First-principles data

1. SiSe₂ (space group P3̄m1), +0.75% biaxial strain in the (0001) plane: MACE-MPA-0+D3(BJ) (machine-learned potential) V/N 20.9 A^3/atom [experiment: unstrained SiSe2 (Ibam): volume 28.25 Å³/atom (diffraction)]
2. NbFeLaBaO₆ (space group I4̄): WC V/N 12.9 A^3/atom
3. UReB3 (space group P63/mmc): r²SCAN+SOC V/N 11.3 A^3/atom [experiment: volume 11.40 Å³/atom (diffraction)]
4. In2Al2As3Sb (space group Fmm2): r2SCAN V/N 27.0 A^3/atom
5. SnSSe (space group Cmc21): HSE06+D3 V/N 25.1 A^3/atom
6. TiCoGe (space group P63mc): LDA V/N 13.3 A^3/atom
7. YB6 (space group Pm-3m): HSE06 V/N 9.7 A^3/atom
8. Fe-Co-Ga compound FeCo₂Ga (space group Fm3̄m), -1.6% biaxial strain in the (001) plane: PET-OMat-S (machine-learned potential) V/N 11.6 A^3/atom [experiment: unstrained FeCo2Ga (Fm-3m): volume 11.80 Å³/atom (diffraction)]
9. cadmium zinc sulfide (Cd₄ZnS₅) (space group R3m), +2.4% biaxial strain in the (0001) plane: Stillinger-Weber (force field) V/N 24.5 A^3/atom
10. Ba5V4NiO15 (space group Cmmm): PBE+U V/N 12.9 A^3/atom
11. Hf8NiAu3 (space group P4/mmm): PBEsol V/N 19.1 A^3/atom
12. tantalum niobium oxide (Ta₃NbO₁₀) (space group P1), -3% uniaxial strain along [100]: r2SCAN V/N 11.9 A^3/atom